Calculated properties

TaZn2 (I4/mmm) by HSE06 → formation energy per atom 0.0 eV atom⁻¹
In3NPSb (P3m1) by HISS → calculated band gap 0.0 eV
FePdPt2 (P4/mmm) by N12 (remark: without LO-TO splitting) → top zone-centre optical mode 212 cm⁻¹
GaNbO4 (C2/m), under biaxial strain of +4.5% in the (010) plane by rev-vdW-DF2 → calculated smallest valence-to-conduction band gap at the same k-point 4.105 eV
Eu4O4SeS (C2/m) by HSE06 → formation energy per atom -2.7 eV atom⁻¹
LaPdSn (P-62m), +4.5% uniaxial strain along [11-20] by CHGNet 0.3.0 (machine-learned potential) → mean atomic volume 25 A^3/atom
AlB4P5 (R3m) by r²SCAN (remark: without LO-TO splitting) → top zone-centre optical mode 793 cm⁻¹
NaLaHfSnO6 (R3) by PBEsol → ε∞ (isotropic average) 4.490, static refractive index n(0) averaged over directions 2.119, extraordinary minus ordinary refractive index -0.058
Rb2SeI6 (Fm-3m) by r²SCAN → mean atomic volume 42 A^3/atom
Hf3B4 (Immm) by PET-OMAD-S (machine-learned potential) → lowest q = 0 optical phonon frequency ν_opt (minus sign if imaginary) 132.7 cm⁻¹
Pb3SnO (Pm-3m), same cell size and shape as Ca3SnO by r²SCAN (remark: without LO-TO splitting) → top zone-centre optical mode 179 cm⁻¹
B1 CdSe by optB86b-vdW → mean atomic volume 23 A^3/atom [experiment: CdSe (P63mc): volume = 28.05 Å³/atom (diffraction)]
Ca2MgSe3 (P-3m1) by r²SCAN → ρ 3.909 g/cc, average nearest-neighbour interatomic distance 2.867 Å, cell parameter a 4.088 Å, c 10.02 Å, average nearest-neighbor distance at the 6-coordinate Se site 2.893 Å
HfSiP2 (Pm) by rVV10 → mean density of states in a window of roughly ±0.2 eV centred on EF 0.043 states/eV per atom
ZrIrCuAl (F-43m) by HSE06 → elastic modulus C44 40.26 GPa, isotropic Poisson ratio (VRH) 0.406, isotropic aggregate VP 4.738 km/s, vt (polycrystal) 1.887 km/s, θD from the mean sound velocity 255.1 K
CdPbSe2 (P4/mmm) by rMS-RPBEl → mean atomic volume 27 A^3/atom
PdCuIn2 (Fm-3m) by LDA → formation energy per atom -0.2 eV atom⁻¹
WPt2Ni (Pmmm) by HSE06 → mean atomic volume 14 A^3/atom
ZrTiV2O8 (P1) by HSE06 → net magnetization 0.2 μB per atom
TiPt6Pd (P4/mmm) by EAM (force field) → bulk elastic modulus 253 GPa
Cu2SiSe3 (Imm2), P = 1 GPa by PBEsol → mean density of states in a window of roughly ±0.2 eV centred on EF 0.103 states/eV per atom
Rh2AuGe (P4/mmm) by PBEsol → elastic modulus C44 91.50 GPa
Ba2Lu2O5 (P4/mmm), P = 4 GPa by MACE-MPA-0 (machine-learned potential) → mean atomic volume 17 A^3/atom
HfV2SiC4 (P3m1), same cell size and shape as HfCr2SiC4 by SevenNet-l3i5 (machine-learned potential) → lowest q = 0 optical phonon frequency ν_opt (minus sign if imaginary) 56.17 cm⁻¹
BCl (P42/nmc) by PET-OMat-S+D3(BJ) (machine-learned potential) (remark: without LO-TO splitting) → top zone-centre optical mode 1367 cm⁻¹ [experiment: highest zone-centre phonon = 1302 cm⁻¹ (Raman and infrared spectroscopy)]
Mg2LaCuP3 (P6_3/mmc) by r²SCAN+SOC → formation energy per atom -0.8 eV atom⁻¹
La2OCl (R-3m) by MACE-MPA-0 (machine-learned potential) → formation energy per atom -2.3 eV atom⁻¹
Ga3AlPSb3 (Cm), under biaxial strain of +2% in the (010) plane by r²SCAN+D4 → strain energy Es 8.715 meV atom⁻¹, average of the two in-plane principal stresses (tension taken as positive) 2.592 GPa
SrCuCl4 (I4/mcm) by HSE06 (remark: not the ground state) → mean atomic volume 25 A^3/atom
ZnGa3Al4 (Imm2) by PET-OMAD-S (machine-learned potential) → lowest q = 0 optical phonon frequency ν_opt (minus sign if imaginary) 49.72 cm⁻¹
Y2ZrIr3 (P-3m1) by r²SCAN → ρ 12.15 g/cc, average nearest-neighbour interatomic distance 2.848 Å, cell parameter a 4.753 Å, c 5.908 Å, average Ir-site bond length (first coordination sphere) 3.065 Å
Al2Ge (P-3m1) by r²SCAN+D3(BJ) → lowest q = 0 optical phonon frequency ν_opt (minus sign if imaginary) 188.8 cm⁻¹